Calculated properties

GGA-PBEsol gives trigonal GaAl2BN4 in P3m1 (remark: without LO-TO splitting) a highest zone-center phonon frequency of 1095 cm⁻¹.
MACE-MPA-0+D3(BJ) (machine-learned potential) predicts that rhombohedral MgZn5O6 in R3 (remark: without LO-TO splitting) has a highest zone-center phonon frequency of 525 cm⁻¹.
GGA-PBEsol gives an ultrathin sheet of MoTe2 (+2.4% biaxial strain in its plane) (remark: without LO-TO splitting) a highest zone-center phonon frequency of 291 cm⁻¹.
r2SCAN meta-GGA predicts that Cd4Se3Te in P3m1 (remark: without LO-TO splitting) has a highest zone-center phonon frequency of 193 cm⁻¹.
SevenNet-l3i5 (machine-learned potential) predicts that PbZnSe2 in R-3m (remark: without LO-TO splitting) has a highest zone-center phonon frequency of 148 cm⁻¹.
PET-OMat-S (machine-learned potential) gives tetragonal Na2NdBiSb in P4/nmm (remark: without LO-TO splitting) a highest zone-center phonon frequency of 287 cm⁻¹.
SevenNet-l3i5 (machine-learned potential) gives rhombohedral CuInS2 in R-3m (remark: without LO-TO splitting) a highest zone-center phonon frequency of 240 cm⁻¹. In the lab, CuInS2 (I-42d) shows a highest zone-centre phonon of 328 cm⁻¹ (infrared spectroscopy).
DFT-LDA gives orthorhombic Ag2S in Cmcm (-1.5% biaxial strain in the (001) plane) (remark: without LO-TO splitting) a highest zone-center phonon frequency of 298 cm⁻¹.